BaCu2S2 in I4/mmm, +3% biaxial strain in the (001) plane by DFT-PBEsol → cell volume per atom 18.9 Å^3/atom; vs experiment: unstrained BaCu2S2 (Pnma): volume 19.67 Å³/atom (diffraction)
ordered Sn0.25Si0.75 in P3m1, no. 156, under biaxial strain of -2.4% in the (0001) plane by RPBE → cell volume per atom 23.5 Å^3/atom